Simulation summary

## CaMg5Cu2 [Immm]
PET-OMat-S (machine-learned potential) results
formation energy from the elements: -0.1 eV atom⁻¹

## PbMn2Br6, Cl-for-Br substitution (next to 3 Mn) in a sheet, 1 in 18
BEEF-vdW results
electron affinity (EA): 4.6 eV

## orthorhombic TaNb7P8 [Cmm2, No. 35], neutral antisite Ta on the Nb sublattice (site 3 of 4), 32-atom cell
DFT (r2SCAN) results
average DOS within approximately ±0.4 eV of the Fermi level: 0.218 states/eV per atom

## tetragonal CrCo5Al4(110) slab [P4/mmm, No. 123], 6.0 Å film
DFT-PBEsol results
mean nearest-neighbour distance: 2.383 Å
slab thickness d between the centres of the outermost atoms: 4.218 Å
minimum atomic pair distance r_min: 2.258 Å

## monoclinic Rb3BAs2(110) slab [C2/c, No. 15], 13.0 Å film
DFT (r2SCAN) results
ionization potential: 2.8 eV

## monoclinic MnPtS4 [P2/m, No. 10]
DFT (LDA) results
net magnetization: 0.5 μ_B/atom

## monoclinic Y4SbAsSe2 [P2/m, No. 10]
HSE12s results
average DOS within approximately ±0.4 eV of the Fermi level: 0.321 states/eV per atom

## tetragonal Sr3Sc2Cu2O5Se2 [I4/mmm, No. 139]
hybrid DFT (HSE06) results
theoretical maximum gap around the Fermi energy: 2.767 eV
theoretical gap between the highest occupied and lowest unoccupied levels: 2.767 eV
expt.: band gap = 2.9 eV